DFT results

Within PET-OMAD-S (machine-learned potential), CsPbBrCl2 perovskite [P4/mmm, No. 123] (remark: doubtful: the cell and its end members may not have kept one structure) is found to have an energy relative to the composition-weighted average of CsPbBr3 and CsPbCl3 in their Pm-3m forms of 1.775 meV/atom. Within r2SCAN+D3(BJ), a 2D form of β-GaS (2 layers) is found to have an EA of 3.82 eV. Within PBE, α-quartz BeF2 (0001) (10.6 Å film) is found to have a surface energy σ of 0.77 J/m². Within PET-MAD-S 1.6 (machine-learned potential), orthorhombic LiAgF2 (100) [Pmn21, No. 31] (9.4 Å film) is found to have a surface energy σ of 0.44 J/m². Within GFN1-xTB (tight binding), monoclinic ordered Sn0.1Si0.9 [Cm, No. 8] is found to have a theoretical occupied-unoccupied gap of 0.115 eV. Within WC, the (110) surface of zinc-blende InSb [F-43m] (4.6 Å film) (remark: doubtful: it includes the strain energy of another functional's geometry) is found to have a surface energy σ of 0.40 J/m². Within PET-OMat-S (machine-learned potential), NiAs-type MnTe (10-10) (11.0 Å film) (remark: not the ground state) is found to have a surface energy σ of 0.38 J/m². Within PBE, the (11-20) surface of hcp Ni [P63/mmc] (3.7 Å film) is found to have a mean distance to the closest neighbouring atom of 2.339 Å, a film thickness t from the outermost nuclear positions of 2.296 Å and a shortest interatomic distance of 2.295 Å. Within PBE, a film with its surfaces parallel to the (100) planes of TiSi (about 7 Å thick, with Ta for the outermost Ti) is found to have a work function of 4.00 eV. The (010) surface of Na2S [Pnma] (8.6 Å film) was studied in PBE, where its mean distance to the closest neighbouring atom equals 2.709 Å, its film thickness t from the outermost nuclear positions equals 7.134 Å and its shortest interatomic distance equals 2.676 Å. The neutral point defect Sn_Se in trigonal TiSnS3Se [P3m1, No. 156] (24-atom cell) was studied in HSE06, where its cell spin magnetic moment equals 2 μ_B and its largest local magnetic moment (spin contribution) equals 0.644 μ_B. The (001) surface of MgGeO2 [Pnma] (5.0 Å film) was studied in r2SCAN, where its ionization energy equals 6.23 eV. O substituting for N in WMoN2 [P-6m2] (under +1% of biaxial strain in the (0001) plane, 25% O) was studied in PW91, where its density of states within about 0.4 eV of the Fermi energy equals 0.585 states/eV per atom. Within PBE, orthorhombic FeNiB2 [Pmc21, No. 26] (remark: doubtful: it includes the strain energy of another functional's geometry) is found to have an energy relative to the composition-weighted average of FeB and NiB in their Pnma forms of -24.18 meV/atom. The neutral point defect v_Ge (site 1 of 5) in trigonal Ge5Si7 [P3m1, No. 156] (36-atom cell, Ge-rich) was studied in WC (remark: doubtful: it includes the strain energy of another functional's geometry), where its formation energy equals 3.07 eV. monoclinic Zn2GeSiN4 [Pc, No. 7] was studied in HSE06, where its theoretical band gap Eg equals 3.86 eV. Within PBEsol, a film with its surfaces parallel to the (110) planes of PtFe (about 8 Å thick) is found to have a density of states within about 0.2 eV of the Fermi energy of 1.120 states/eV per atom, a spin polarisation of the electronic states near the Fermi level of -51.05 % and a largest local magnetic moment (spin contribution) of 3.080 μ_B. Within PBE, FeSi-type PtAl (001) (4.9 Å film) is found to have a mean distance to the closest neighbouring atom of 2.527 Å, a film thickness t from the outermost nuclear positions of 3.127 Å and a shortest interatomic distance of 2.506 Å. The point defect Au_Zn in trigonal Cd2ZnS2Se [P3m1, No. 156] (1 in 4) was studied in HSE03 (remark: doubtful), where its cell spin magnetic moment equals 0.000 μ_B and its largest local magnetic moment (spin contribution) equals 0.000 μ_B. Cr2GaC MAX phase (10-10) (4.9 Å film) was studied in PBEsol, where its mean distance to the closest neighbouring atom equals 2.103 Å, its film thickness t from the outermost nuclear positions equals 6.668 Å and its shortest interatomic distance equals 1.933 Å. rhombohedral KLuF4 (11-20) [R-3m, No. 166] (7.7 Å film) was studied in PBEsol, where its EA equals 1.32 eV. Within r2SCAN, the point defect Se_N in B1 HfN (1 in 16) is found to have an a-axis length of 4.579 Å, a mean distance between the dopant and its 6 nearest neighbours of 2.513 Å and a change in average atomic volume of 4.533 %. wurtzite CdTe was studied in PBEsol, where its V/N equals 34.7 Å³ per atom. Measurements on CdTe (F-43m) find a volume of 34.01 Å³/atom (diffraction). The point defect Nb_Mo in a sheet of ZrMo2O8 (16.7% Nb) was studied in PBE, where its cell spin magnetic moment equals 1 μ_B. Within PET-OMat-S (machine-learned potential), the neutral point defect In_Al in rhombohedral ordered In1.5Al0.5O3 [R3, No. 146] (40-atom cell, from the pure elements) is found to have a formation energy of 3.74 eV. cubic Si4GeC3 [P-43m, No. 215] was studied in LDA, where its V/N equals 12.5 Å³ per atom. Within r2SCAN, the neutral point defect v_Sr (next to 3 Se and 3 Te) in hexagonal Sr3SeTe2 [P-6m2, No. 187] (24-atom cell) is found to have a mean outward relaxation of the nearest neighbours around the defect of 0.117 Å and a greatest distance moved by any host atom of 0.518 Å. The (100) surface of FeCoNi [I4mm] (5.0 Å film) was studied in PBE, where its mean distance to the closest neighbouring atom equals 2.375 Å, its film thickness t from the outermost nuclear positions equals 3.595 Å and its shortest interatomic distance equals 2.295 Å. Within r2SCAN, the neutral point defect Ta_i in hexagonal Zr2TaC [P63/mmc, No. 194] (32-atom cell, from the pure elements) is found to have a formation energy of 1.72 eV. Within PBE0@PBE, monoclinic ordered AlP0.75Sb0.25 [Cm, No. 8] is found to have a theoretical largest energy gap near the Fermi level of 1.964 eV and a theoretical occupied-unoccupied gap of 1.964 eV. Within PBE+U, monoclinic TiSi2O6 [C2, No. 5] is found to have a theoretical largest energy gap near the Fermi level of 4.639 eV and a theoretical occupied-unoccupied gap of 4.639 eV. wurtzite GaP (10-10) [P63mc, No. 186] (13.4 Å film) was studied in HSE06@PBE, where its ionization energy equals 5.66 eV. In experiments on GaP (F-43m), the ionisation energy is 5.83 eV (photothreshold).